DFT results

DFT-PBE gives a (0001)-oriented surface of Ga4 Li1 Y1 in P-6m2, no. 187 a specific surface energy of 0.75 J/m².

DFT (r2SCAN) predicts that YCrB4-type ErAlB₄ has a formation energy of -0.56 eV atom⁻¹.

DFT-PBE predicts that a (11-21)-oriented surface of Cu5 Sr1 in P6/mmm, no. 191 has a specific surface energy of 0.95 J/m².

VASP (mBJ) predicts that a 40-micron zincblende AlGa₃N₄ film with a doping level of 2 x 10^15 cm^-3 has a breakdown voltage of 7330 V, a maximum electric field at breakdown of 2.62 MV/cm, a log10 of the tunneling current at the breakdown voltage of -18 A/cm² and an electric field for an electron ionisation coefficient of 10⁴ cm⁻¹ of 3.87 MV/cm.

DFT (r2SCAN) gives Cu3 Gd2 in I4/mmm, no. 139 a mean atomic volume of 19.1 Å³ per atom.

DFT (r2SCAN) gives Ge4 Hf2 Nb3 in Pnma, no. 62 a formation energy of -0.69 eV atom⁻¹.

r2SCAN+rVV10 gives RhSbF8 in P-1 a mean atomic volume of 13.5 Å³ per atom.

DFT (r2SCAN) predicts that Mg3 Sc1 in P-3m1, no. 164 has a formation energy of 0.00 eV atom⁻¹.

DFT (r2SCAN) gives a (201)-oriented surface of Ac1 Dy1 Si1 in Pnma, no. 62 an E_vac − E_F of 2.83 eV.

DFT (r2SCAN) gives Ba2 La1 O6 Ta1 in C2/m, no. 12 a mean atomic volume of 16.2 Å³ per atom.

r2SCAN+rVV10 predicts that Au1 F6 Li1 in R-3, no. 148 has a formation energy of -1.66 eV atom⁻¹.

hybrid DFT (HSE06) gives 6R-PbI₂ in R-3m, no. 166 a calculated E_g of 2.95 eV. When PbI2 (P-3m1) is measured, the band gap is 2.55 eV (a direct gap, at about 4 K, from the exciton series).